Computed values

compound; symmetry; system; functional; remark; result; lab value
hexagonal HfVN2; P-6m2; -; PBE; -; "theoretical density 10.45 g/cm^3; mean nearest-neighbor separation 2.147 Å; unit-cell edge length a 2.969 Å; lattice parameter c 5.361 Å; mean bond length between the V site and its 6 nearest neighbours 2.116 Å"; -
rhombohedral MnHfO3; R3c; -0.75% biaxial strain in the (0001) plane; PBEsol+U; -; maximum site-projected spin moment 4.554 μB; -
SnSeTe; -; two-dimensional crystal; PET-OMat-S (machine-learned potential); without LO-TO splitting; highest phonon wavenumber at q = 0 (without LO–TO splitting) 205 cm⁻¹; -
wurtzite GaAs; -; -; PBEsol; without LO-TO splitting; highest phonon wavenumber at q = 0 (without LO–TO splitting) 268 cm⁻¹; GaAs (P63mc): highest zone-centre phonon 267 cm⁻¹ (nanostructure, Raman scattering at room temperature)
tetragonal FeSe; P4/nmm; -1.5% uniaxial strain along [110]; rev-vdW-DF2; doubtful; calculated energy gap 0.00 eV; -
AuGaAl; F-43m; +3% biaxial strain in the (001) plane; WC; -; "electronic DOS in a window of about ±0.2 eV centered on the Fermi energy 0.311 states/eV per atom; ⟨vF⟩ 10.63 10⁵ m/s; energy relative to the unstrained structure 9.799 meV atom⁻¹; mean in-plane stress (negative in compression) 2.710 GPa"; -
trigonal Pb3SeTe2; P3m1; -; PET-OMat-S (machine-learned potential); doubtful: it relaxed to a cell whose proportions differ from the given one's by over 8%; volume 44.1 A^3/atom; -
AlN; -; +0.75% uniaxial strain along [11-20]; MACE-MPA-0+D3(BJ) (machine-learned potential); -; "energy relative to the unstrained structure 0.536 meV atom⁻¹; σ_uniaxial (tensile > 0) 2.226 GPa"; -